Calculated properties

Within DFT-r2SCAN, AgCu2InSe4 in I-42m (remark: without LO-TO splitting) is found to have a highest zone-center phonon frequency of 216 cm⁻¹.
cubic GaPd₇ in Fm3̄m (at the lattice parameters of Pd₇Sn) was studied in DFT-r2SCAN (remark: without LO-TO splitting), where its highest zone-center phonon frequency equals 215 cm⁻¹.
tetragonal AuIrPdTi in I4̄m2 (at the lattice parameters of TiPdNiAu) was studied in DFT (LDA), where its density of states within about 0.2 eV of the Fermi level equals 0.503 states/eV per atom and its mean Fermi velocity equals 4.245 10⁵ m/s.
Experimentally, unstrained GeO2 (P3121) has a highest zone-centre phonon of 960 cm⁻¹ (Raman). α-quartz GeO2 in P3121 (+4.5% shear strain between [1-100] and [11-20]) was studied in DFT-r2SCAN (remark: without LO-TO splitting), where its highest zone-center phonon frequency equals 946 cm⁻¹.
Within HSE03+SOC, tetragonal ordered CsK₀.₅Rb₀.₅S in P4̄m2 is found to have an elastic constant C33 of 28.66 GPa, an elastic constant C44 of 3.90 GPa, a Poisson's ratio (Hill average) of 0.340, a longitudinal speed of sound in a polycrystal of 2.784 km/s, a transverse speed of sound in a polycrystal of 1.371 km/s and an elastic Debye temperature of 132.4 K.
Within HSE06+D3(BJ), rhombohedral P₂S₃Sb₂ in R3̄m is found to have a lowest optical phonon at the zone centre (negative if imaginary) of -142.0 cm⁻¹.
Within PET-OMat-S (machine-learned potential), ThTeF2 in Pmmn (-1.6% uniaxial strain along [001]) is found to have an energy relative to the unstrained cell of 1.055 meV/atom and a uniaxial stress, positive in tension of -1.091 GPa.
Within r2SCANh, tetragonal NbO₈YZr₂ in I4̄ (at the lattice parameters of LaZr₂NbO₈) is found to have a calculated smallest direct gap of 4.956 eV.